DFT results

r2SCAN gives orthorhombic Si₃Se₄ (Pbam) (uniaxial [010] strain of -0.8%) (remark: without LO-TO splitting) a highest zone-center phonon of 383 cm⁻¹. PBEsol gives rhombohedral ordered Mg₀.₈Cd₀.₂Te (R3m) an elastic constant C13 of 25.98 GPa, an elastic constant C33 of 59.39 GPa, an elastic constant C44 of 10.46 GPa, a Poisson's ratio (Hill average) of 0.354, a longitudinal speed of sound in a polycrystal of 3.574 km/s and a transverse speed of sound in a polycrystal of 1.698 km/s. MACE-MPA-0 (machine-learned potential) predicts that hexagonal Y-Hf-Al compound YHf₂Al₆ (P6/mmm) has a shear modulus (Hill average) of 75.38 GPa, a Young's modulus (Hill average) of 180.5 GPa, an elastic constant C11 of 191.3 GPa, an elastic constant C12 of 41.41 GPa, an elastic constant C13 of 68.00 GPa and an elastic constant C33 of 158.2 GPa. r2SCAN gives rhombohedral sodium zirconium bismuth telluride NaZr₂BiTe₂ (R-3m) a volume of 28 Å³ per atom. N12 predicts that K2AgAuTe2 (P-6m2) (remark: without LO-TO splitting) has a highest zone-center phonon of 144 cm⁻¹. HSE06 predicts that Pb3Zn2Se2Te3 (R3m) (on the lattice of Hg3Zn2Se2Te3) has a computed smallest direct gap of 1.070 eV. LDA predicts that cubic Ag-Ga compound Ag₃Ga (Pm-3m) (ε_biax = +0.8% in the (111) plane) has a density of states within about 0.2 eV of the Fermi level of 0.302 states/eV per atom, a mean Fermi velocity of 11.56 10⁵ m/s, an energy relative to the unstrained cell of 1.139 meV/atom and a mean in-plane stress, positive in tension of 1.379 GPa. LDA predicts that orthorhombic technetium palladium platinum oxide TcPd₂PtO₆ (Cmmm) (remark: doubtful: it includes the strain energy of another functional's geometry) has a formation energy of -0.9 eV per atom. HSE06 predicts that Zn2Ge2P3Sb (C2) has a computed band gap of 1.4 eV. r2SCAN gives Y2Au3Si (R-3m) a formation energy of -0.6 eV per atom. PBEsol+U predicts that monoclinic palladium copper silver oxide Pd₃CuAg₂O₆ (P2/m) has a volume of 13 Å³ per atom. r2SCAN gives tetragonal ordered KAl₀.₅Ga₀.₅Se₂ (I-4) a formation energy of -1.2 eV per atom. r2SCAN gives tetragonal Ag₂HgGeS₄ (I-42m) (ε_biax = -2% in the (001) plane) (remark: without LO-TO splitting) a highest zone-center phonon of 382 cm⁻¹. HSE06 gives trigonal nickel aluminum silicide Ni₂AlSi₂ (P-3m1) a computed band gap of 0.0 eV. Experiment gives MoTe2 (P63/mmc) at ambient pressure a volume of 24.96 Å³/atom (diffraction). r²SCAN+rVV10 gives 3R-MoTe2 (R3m) (at 6 GPa) a volume of 23 Å³ per atom. r2SCAN predicts that rhombohedral manganese yttrium bismuth oxide Mn₂YBiO₆ (R3) (with the lattice vectors of Mg₂YBiO₆) has a lowest optical phonon at the zone centre (negative if imaginary) of 107.5 cm⁻¹. PBEsol predicts that orthorhombic Zr₅NbC₂N₄ (Amm2) has a density of states within about 0.4 eV of the Fermi level of 0.527 states/eV per atom, a shear modulus (Hill average) of 77.72 GPa, a Young's modulus (Hill average) of 208.1 GPa, a Poisson's ratio (Hill average) of 0.339, a longitudinal speed of sound in a polycrystal of 6.908 km/s and a transverse speed of sound in a polycrystal of 3.409 km/s. PBEsol gives CsK3Au2Bi2 (Pm) a shear modulus (Hill average) of 6.41 GPa, a Young's modulus (Hill average) of 16.89 GPa, a Poisson's ratio (Hill average) of 0.319, a longitudinal speed of sound in a polycrystal of 1.994 km/s and a transverse speed of sound in a polycrystal of 1.029 km/s. AM05 predicts that Ca2MgN2 (C2/m) (+1% biaxial strain in the (001) plane) has an energy relative to the unstrained cell of 1.508 meV/atom and a mean in-plane stress, positive in tension of 1.467 GPa. TPSS gives tetragonal ordered TiPtGe₀.₅Si₀.₅ (P-4m2) a formation energy of -0.8 eV per atom. HSE06 gives tetragonal Nb₂W₂CN (I-4m2) a density of states within about 0.2 eV of the Fermi level of 0.322 states/eV per atom. MACE-MPA-0 (machine-learned potential) predicts that orthorhombic Hf-Ni-Zn compound Hf₄NiZn (Cmmm) has a lowest optical phonon at the zone centre (negative if imaginary) of -53.85 cm⁻¹. HSE06 gives TlAsF6 (R-3) (-3% biaxial strain in the (11-20) plane) a computed smallest direct gap of 6.148 eV. Experiment gives Ti3Al (P63/mmc) a formation enthalpy of -96 kJ/mol. LDA gives tetragonal Ti-Al compound Ti₃Al (I4/mmm) a formation energy of -0.3 eV per atom. r2SCAN gives rhombohedral ordered Cd₀.₂Zn₀.₈S₀.₈Se₀.₂ (R3m) a computed smallest direct gap of 1.286 eV. PET-OMat-S (machine-learned potential) predicts that cubic vanadium cobalt silicide VCoSi (F-43m) (ε_biax = +0.8% in the (001) plane) has an energy relative to the unstrained cell of 1.724 meV/atom and a mean in-plane stress, positive in tension of 2.619 GPa. r²SCANh gives cubic Na₃SbS₄ (I-43m) a computed smallest direct gap of 3.172 eV. HISS predicts that TiRhAl5 (P4/mmm) has a bulk modulus of 130 GPa. WC predicts that monoclinic ScPO₄ (P2₁/c) (with the lattice vectors of ScSbO₄) has a computed smallest direct gap of 2.426 eV. optB88-vdW predicts that rhombohedral potassium iridium sulfide KIrS₂ (R-3m) has an elastic constant C13 of 43.44 GPa, an elastic constant C33 of 87.45 GPa, an elastic constant C44 of 39.60 GPa, a Poisson's ratio (Hill average) of 0.257, a longitudinal speed of sound in a polycrystal of 4.671 km/s and a transverse speed of sound in a polycrystal of 2.673 km/s. BLYP gives cubic scandium gallium fluoride ScGaF₆ (Fm-3m) a computed band gap of 6.6 eV. PBEsol predicts that trigonal MgZn₂S₂Se (P3m1) (ε_biax = -1% in the (0001) plane) has a computed band gap of 1.7 eV.